First-principles data

[r²SCAN+U] monoclinic LiFe4PdO8 (space group C2/m, monoclinic): volume per atom = 11 Å3/atom
[DFT (PBE)] W2Al (space group P-3m1): volume per atom = 16 Å3/atom
[r²SCAN+U] monoclinic Li2VSiO5 (space group C2/m, monoclinic): volume per atom = 11 Å3/atom; vs observed: Li2VSiO5 (P4/nmm): volume 9.98 Å³/atom (293 K, diffraction)
[r2SCAN meta-GGA] triclinic GdTeI6 (space group P1, triclinic): volume per atom = 47 Å3/atom